tetragonal Al$_3$Cu$_4$ (I4/mmm), +1% axial strain along [001] at fixed cross-section; DFT (r2SCAN); calculated band gap E$_g$: 0.00 eV [experiment: unstrained Al3Cu4 (monoclinic): band gap 0 eV (metallic, no gap)]
trigonal ordered Cs$_{1.5}$Rb$_{0.5}$KBi (P3m1); hybrid DFT (HSE06); calculated band gap E$_g$: 0.42 eV
monoclinic C$_6$Cl$_2$N$_4$S$_2$ (P2$_1$/c), at a pressure of 6 GPa; revM06; calculated band gap E$_g$: 2.77 eV
cubic Ba$_3$GeO (Pm$\bar{3}$m); DFT (r2SCAN); calculated band gap E$_g$: 0.00 eV [experiment: Ba3GeO (Pnma): optical gap 0.58 eV (at an unstated temperature, by diffuse reflectance, on a polycrystal)]
Ti2ZrSe4Te2 (P-3m1); DFT (r2SCAN); calculated band gap E$_g$: 0.00 eV
Be3Zn4S5Se2 (R3m); hybrid DFT (HSE06); calculated band gap E$_g$: 3.87 eV
Co2PdAl4 (Imm2); DFT (PBEsol); calculated band gap E$_g$: 0.00 eV
orthorhombic ZrCoNiZn (F222), -3% (110) biaxial strain; DFT (PBEsol) (remark: doubtful: it relaxed to a cell whose proportions differ from the given one's by over 8%); calculated band gap E$_g$: 0.00 eV
trigonal Zr$_2$Pt$_3$S$_5$Se$_5$ (P3m1); HSE06+D3(BJ); calculated band gap E$_g$: 0.19 eV
monoclinic Ag$_2$CaBr$_4$ (C2/m); hybrid DFT (HSE06); calculated band gap E$_g$: 3.32 eV
VMo5Si2 (P-4m2); hybrid DFT (HSE06); calculated band gap E$_g$: 0.00 eV
tetragonal Fe$_3$Co$_4$Ga (P4/mmm); mBEEF; calculated band gap E$_g$: 0.00 eV
cubic Fe$_4$PtPd (F$\bar{4}$3m), ↑↑↓↓ spin order; WC; calculated band gap E$_g$: 0.00 eV
hexagonal Ni$_3$InSn$_2$ (P6/mmm); WC; calculated band gap E$_g$: 0.00 eV
rhombohedral KF$_2$H (R$\bar{3}$m); HSE06@PBE; calculated band gap E$_g$: 8.84 eV
hexagonal ZrO, +1.5% (0001) biaxial strain; DFT (r2SCAN); calculated band gap E$_g$: 0.00 eV
monoclinic Ru$_4$Co$_2$NiAl$_7$ (C2/m); hybrid DFT (HSE06); calculated band gap E$_g$: 0.00 eV
orthorhombic HgGeTe (Pmn2$_1$), constrained to the HgGeSe lattice; DFT (PBEsol); calculated band gap E$_g$: 0.00 eV
trigonal VTaCS$_2$ (P3m1); HSE06+D3(BJ); calculated band gap E$_g$: 0.00 eV
rhombohedral Pb$_2$Y$_2$ZnW$_2$O$_{12}$ (R$\bar{3}$), -0.5% (0001) biaxial strain; PBE0; calculated band gap E$_g$: 4.55 eV
triclinic C$_{28}$H$_{30}$O$_2$S$_2$ (P$\bar{1}$), at a pressure of 1.5 GPa; DD-PBE0; calculated band gap E$_g$: 2.12 eV
hexagonal WNi$_3$ (P6$_3$/mmc), +1.2% (11$\bar{2}$0) biaxial strain; DFT (r2SCAN); calculated band gap E$_g$: 0.00 eV
tetragonal RbKMgSnTe$_4$ (P422); hybrid DFT (HSE06); calculated band gap E$_g$: 1.50 eV
La3Y3PSb5 (P1); hybrid DFT (HSE06); calculated band gap E$_g$: 0.00 eV
rhombohedral CoPt (R$\bar{3}$m), at a pressure of 10 GPa; LAK; calculated band gap E$_g$: 0.00 eV [experiment: CoPt (P4/mmm) at ambient pressure: band gap 0 eV (metallic, no gap)]
tetragonal V$_2$Ni$_2$Au (P4/mbm); HISS; calculated band gap E$_g$: 0.00 eV
CrPt2Al (P4/mmm); DFT (r2SCAN); calculated band gap E$_g$: 0.00 eV
chalcopyrite CuAlTe$_2$; DFT (r2SCAN); calculated band gap E$_g$: 1.67 eV [experiment: band gap 2.06 eV (approximate)]
monoclinic Pb$_4$CdS$_2$Te$_3$ (Cm), at a pressure of 4 GPa; DFT (r2SCAN); calculated band gap E$_g$: 0.54 eV
triclinic Zn$_3$SnHg$_2$S$_6$ (P1); hybrid DFT (HSE06); calculated band gap E$_g$: 1.43 eV
cubic SrVO$_3$ (Pm$\bar{3}$m), [110]–[001] shear strain: +6.75%; hybrid DFT (HSE06) (remark: doubtful); calculated band gap E$_g$: 0.35 eV
monoclinic tetrathiafulvalene (C$_6$H$_4$S$_4$), +1.5% equibiaxial strain in (001), other strain components zero; BEEF-vdW; calculated band gap E$_g$: 1.43 eV